When Cd3MgSe3Te (P3m1) (+1% uniaxial strain along [11-20]) is calculated with PBEsol, the hole effective mass mh* harmonically averaged over directions is 0.309 m₀, the E_strain is 0.322 meV atom⁻¹ and the uniaxial stress σ (positive in tension) is 0.390 GPa.
We ran PBE on K3AgCr2O8 (P-3m1) (+2.25% shear, axes [0001] and [1-100]) (remark: doubtful: the cell may not be fully relaxed) and found that its calculated E_gap is 2.23 eV.
We ran WC on Mg2AuIn (Pmm2) (+1% biaxial strain in the (010) plane) and found that its calculated E_gap is 0.00 eV.
Measurements on TiTe2 (P-3m1) find a density of 6.34 g/cm³ (hexagonal) and a = 3.766, c = 6.491 Å (octahedral coordination). We ran rVV10 on 1T-TiTe2 (P-3m1) and found that its density ρ is 5.997 g/cm³, its average nearest-neighbor distance ⟨dNN⟩ is 2.801 Å, its lattice parameter a is 3.825 Å, its c-axis lattice parameter is 6.621 Å and its avg. NN distance at the Ti site (6 neighbors) is 2.801 Å.
When Sc2InAlO6 (P-6m2) (lattice fixed to that of Sc2GaAlO6) is calculated with r2SCAN (remark: doubtful), the hole effective mass mh* harmonically averaged over directions is 1.476 m₀.
We ran PBEsol on an isolated sheet of MoSe2 (+2.4% in-plane uniaxial strain perpendicular to the shortest lattice vector) and found that its electron band mass is 0.51 m₀.
We ran WC on CsK3Cl4 (Pm-3m) (+1.6% biaxial strain in the (001) plane) and found that its calculated E_gap is 4.51 eV.
We ran PBE on a sheet of MoSeTe (-1.5% uniaxial strain along a shortest lattice vector) and found that its lowest optical-branch frequency at the BZ center (negative for an imaginary mode) is 133.3 1/cm.
We ran rev-vdW-DF2 on Ti2Se3Te (P3m1) (lattice fixed to that of Mo2Se3Te) and found that its DOS near EF (about ±0.2 eV) is 0.621 states/eV per atom.
When AlVO3 (Pm-3m) is calculated with r2SCAN, the DOS near EF (about ±0.2 eV) is 0.407 states/eV per atom, the spin polarisation of the electronic states near the Fermi level is 100 % and the highest spin moment of any atom is 2.083 μB.
We ran PBEsol on MgZnSi2O6 (R3) (uniaxial [11-20] strain of -1.2%) and found that its calculated Eg (direct) is 4.746 eV.
When Sb2TiFeO6 (Pmm2) is calculated with LDA+U (remark: not the ground state), the DOS near EF (about ±0.2 eV) is 0.018 states/eV per atom and the highest spin moment of any atom is 3.525 μB.
We ran PBE on Ag2O3 (Fdd2) ([001] axis strained by +2.4%, remaining dimensions unchanged) and found that its hole effective mass mh* harmonically averaged over directions is 3.534 m₀, its E_strain is 0.982 meV atom⁻¹ and its uniaxial stress σ (positive in tension) is 1.354 GPa.
We ran PBE+U on Ba5V2BiO10 (Cm) and found that its lattice parameter a is 7.992 Å, its cell parameter along the b axis is 8.081 Å, its c-axis lattice parameter is 10.24 Å and its conventional-cell β is 112.8 deg.
In experiments on AlN (P63mc), the volume is 10.43 Å³/atom (diffraction). When zinc blende AlN is calculated with PBEsol, the volume is 10.5 Å³/atom.
We ran PBE on Ba2TiSnO6 (Pmm2) (under biaxial strain of +2.4% in the (100) plane, other dimensions fixed) (remark: doubtful) and found that its hole effective mass mh* harmonically averaged over directions is 1.191 m₀ and its E_strain is 12.83 meV atom⁻¹.